| compound | space group | system | theory | remark | calculated energy gap [eV] | observed |
|---|---|---|---|---|---|---|
| Li4AgCl5 | I4/mmm | - | PBEsol | - | 2.11 | - |
| PbSrHf2O6 | P4/mmm | - | HSE06 | - | 4.32 | - |
| Y4As2S3 | P-6m2 | - | PBEsol | - | 0.00 | - |
| BaSrF4(11-20) surface | R-3m | film 8.6 angstroms in thickness | LDA | - | 5.59 | - |
| SiSn | Pmm2 | - | PBEsol | - | 0.00 | - |
| fluorite-type strontium fluoride(111) surface | - | film 16.9 angstroms in thickness | HSE06@PBE | - | 8.37 | - |
| calcium manganite(100) surface | Pnma | film 10.6 angstroms in thickness | LDA | not the ground state; doubtful: the gap is so narrow that the bands may be crossed or inverted | 0.12 | bulk CaMnO3 (Pnma): optical gap = 1.55 eV (at room temperature, from the onset of optical conductivity) |
| InAl2P3 | - | film with its surfaces parallel to the (010) planes, roughly 12 Å in thickness, a {110} face of the cubic parent, outermost phosphorus substituted with antimony | HSE06@PBE | - | 0.88 | - |
| gray selenium (Se) | - | - | HSE06@PBE | - | 0.97 | band gap = 1.79 eV |
| Rb4HCl3 | P4/mmm | (110) surface, 6.5 Å film | HSE06@PBE | - | 3.88 | - |
| Mg3ZnO4 | C2/m | - | HSE06+D3(BJ) | - | 4.81 | - |
| Li2PdO2 | Immm | (010) surface, 3.8 Å film | HSE06@PBE | - | 3.18 | - |
| InSbTe3 | R3m | - | PBEsol+D3(BJ) | - | 0.00 | - |
| B2 MgAg | Pm-3m | (110) surface, 7.0 Å film | LDA | - | 0.00 | bulk MgAg (Pm-3m): band gap = 0 eV (metallic, no gap) |
| zirconium silicate | - | film with its surfaces parallel to the (001) planes, ~8 Å thick, outermost O replaced by Se | LDA | - | 0.33 | - |
| Ga6P3Sb2As(100) surface | C2 | film 6.1 angstroms in thickness | r²SCAN | - | 0.70 | - |
| WSeTe | P63mc | - | HSE06@PBE | - | 1.18 | - |
| InSbSeTe2 | R3m | freestanding sheet, 2L | HSE06 | - | 0.72 | - |
| α-bismuth(10-11) surface | - | film 15.1 angstroms in thickness | PBE+D4 | - | 0.00 | bulk Bi (R-3m): smallest direct gap = 0.01 eV (0 K, L-point gap of a semimetal, indirect band overlap) |
| W2Ni | I4/mmm | (101) surface, 8.9 Å film | PBE | - | 0.00 | - |
| CdZnW2O8 | P2 | - | PBE0@PBE | - | 5.40 | - |
| LiCuIn2Te4 | I-4 | - | HSE06 | - | 1.56 | - |
| rock-salt cesium iodide(001) surface | - | film 11.5 angstroms in thickness | HSE06@PBE | - | 4.86 | bulk CsI (Pm-3m): band gap = 6.2 eV |
| ThSbTe | P4/nmm | - | PBEsol | - | 0.00 | - |